[r2SCAN] Ba3O2Br in P2_1/m, No. 11, (11-1) face: workfunction = 1.97 eV
[an optimally tuned hybrid with spin-orbit coupling] InCd2CuS4 in I-4, No. 82: calculated bandgap = 1.71 eV
[r2SCAN] WIn7Mg8F40 in C2, No. 5 (remark: the magnetic order is undecided): net magnetic moment μ = 0.05 μB per atom
[r2SCAN] CoMn2Ge3 in Cmmm, No. 65: atomic volume = 14.8 A^3/atom
[r2SCAN] SnZnAg2S4 in I-42m, No. 121: atomic volume = 22.9 A^3/atom
[r2SCAN] AlSiSe3 in P-31m, neutral Se vacancy, Se-rich: defect formation enthalpy ΔHf = 2.33 eV
[r2SCAN] Zn3AgSc4 in P4/mmm, No. 123: atomic volume = 18.8 A^3/atom
[r²SCAN+rVV10, Reuss's bound at 300 K] AlLa2Sb4 in P-4m2, No. 115: Reuss bulk modulus KR at room temperature (r2SCAN) = 55.8 GPa
[r2SCAN] Sr2Ca2In2N in I41/amd, (103) surface: workfunction = 2.66 eV
[r2SCAN] Ga2Sr3O6 in I4/mmm, No. 139, (001) face (remark: on (001), O next to Sr, H to O and Sr): activation energy for H2O* dissociation (this run's DFT functional) = 0.15 eV, energy of the H2O splitting transition state in the functional used for this attempt = -0.64 eV
[r2SCAN] FeK2C4O4 in Fddd, No. 70, (113) face, spin polarization neglected: specific surface energy = 0.21 J/m2
[r2SCAN] Ti3Pt in Pm-3n, (100) surface: specific surface energy = 2.24 J/m2
[r2SCAN] SnZrO4 in P2/c, No. 13, (110) face: specific surface energy = 1.42 J/m2
[G₀W₀@r²SCAN] Ti3Na2O7 in P2_1/m, No. 11: calculated G₀W₀ quasiparticle band gap = 5.31 eV; vs experiment: optical gap 3.7 eV (pristine, undoped, UV-vis diffuse reflectance)
[HSE06] Ba3Zr2O7 in I4/mmm: calculated smallest direct gap = 4.86 eV, calculated fundamental gap including spin–orbit effects = 4.70 eV
[r²SCAN+rVV10] Ru2Y in P6_3/mmc, No. 194, (0001) face: specific surface energy = 2.21 J/m2
[HSE06] ThNCl in P4/nmm, No. 129: calculated bandgap = 3.54 eV; vs experiment: band gap 3.79 eV (UV-vis diffuse reflectance)
[r2SCAN] InTaTi2C2 in P6_3/mmc, No. 194: atomic volume = 13.7 A^3/atom
[r²SCAN+rVV10] Sc8As4Se3 in C2/m: enthalpy of formation = -1.60 eV atom⁻¹
[r2SCAN] Nb6IrGa in Pm-3: enthalpy of formation = -0.38 eV atom⁻¹
[r²SCAN+rVV10] ordered Hg0.5Cd0.25Zn0.25S in I-42m, No. 121, V_{Cd}^{0} center: change in net spin moment caused by a single vacancy = 0.00 Bohr magnetons
[HSE06] ZnCuAgGeTe4 in I-4, No. 82: calculated smallest direct gap = 0.99 eV, calculated fundamental gap including spin–orbit effects = 0.73 eV
[r²SCAN+rVV10] ZrK2Te3 in P2_1/c, No. 14: crystal elongation from the Wulff construction = 1.43, flatness of the equilibrium crystal habit = 1.024, dominant facet family's share of the equilibrium crystal shape (ECS) area = 18 %, weighted surface energy of the Wulff shape = 0.34 J/m2, energy of formation of a 5 nm nanocrystal = -1.109 eV atom⁻¹, equilibrium crystal shape (ECS) sphericity Ψ = 0.92
[r²SCAN+U] BaDyFe4O7 in P1: enthalpy of formation = -2.23 eV atom⁻¹